r2SCAN meta-GGA gives cubic V6OsSi in Pm-3 a volume per atom of 13.1 Å3/atom.

r2SCAN meta-GGA predicts that tetragonal LaAuPb5 in P4/mmm has a volume per atom of 29.8 Å3/atom.

r²SCAN+rVV10 predicts that monoclinic HgZn3O4 in C2/c has a volume per atom of 13.2 Å3/atom.

Experiment gives Cu2CdGeS4 (Pmn21) a volume of 19.85 Å³/atom (diffraction). r2SCAN meta-GGA gives wurtzite-stannite Cu2CdGeS4 in Pmn21 a volume per atom of 19.8 Å3/atom.

r2SCAN meta-GGA predicts that rhombohedral AgBe2AlS4 in R3m has a volume per atom of 16.5 Å3/atom.

r2SCAN meta-GGA gives Zr2TiN3 in P-3m1 a volume per atom of 11.2 Å3/atom.

Experiment gives Hg2SO4 (P2/c) a volume of 16.59 Å³/atom (295 K, diffraction). r²SCAN+rVV10 predicts that orthorhombic Hg2SO4 in Cmme has a volume per atom of 16.4 Å3/atom.

r²SCAN+rVV10 gives tetragonal Cs2BaF4 in I4/mmm a volume per atom of 26.6 Å3/atom.

r2SCAN meta-GGA predicts that tetragonal Ca3CrN4 in P-42_1c has a volume per atom of 13.6 Å3/atom.

Experimentally, GeBr2 (P21/c) has a volume of 30.49 Å³/atom (diffraction). optB86b-vdW gives orthorhombic GeBr2 in Pmn2_1 a volume per atom of 29.5 Å3/atom.

r²SCAN+rVV10 gives NbVO2(PO4)2 in P4/n a volume per atom of 11.3 Å3/atom.

r2SCAN meta-GGA gives tetragonal MgPd6SnB in P4/nmm a volume per atom of 14.9 Å3/atom.

r²SCAN+rVV10 predicts that AgSbI4 in Imma has a volume per atom of 37.0 Å3/atom.

Measurements on PbClF (P4/nmm) find a volume of 20.40 Å³/atom (diffraction). r²SCAN+rVV10 gives matlockite (PbClF) in P4/nmm a volume per atom of 20.0 Å3/atom.

r2SCAN meta-GGA predicts that hexagonal ScZrInN in P6_3mc has a volume per atom of 17.3 Å3/atom.

r2SCAN meta-GGA predicts that cubic perovskite PbMoO3 in Pm-3m has a volume per atom of 12.9 Å3/atom.

r2SCAN meta-GGA predicts that monoclinic K3Cu4Se4 in C2/m has a volume per atom of 23.5 Å3/atom.

r2SCAN meta-GGA predicts that NaRh2NbO6 in C2/m has a volume per atom of 13.4 Å3/atom.

r²SCAN+rVV10 gives orthorhombic BaY2Se4 in Pnma a volume per atom of 28.7 Å3/atom.

r²SCAN+rVV10 predicts that hexagonal Rb2Zn2AsP in P-6m2 has a volume per atom of 26.7 Å3/atom.

r²SCAN+rVV10 predicts that triclinic RbWOCl5 in P1 has a volume per atom of 25.2 Å3/atom.

r2SCAN meta-GGA predicts that orthorhombic BaCaPt in Pnma has a volume per atom of 30.7 Å3/atom.

r2SCAN meta-GGA predicts that SrCaHgSbAs in Cmc21 has a volume per atom of 29.6 Å3/atom.

r2SCAN meta-GGA predicts that tetragonal LaRu2As2 in I4/mmm has a volume per atom of 19.1 Å3/atom.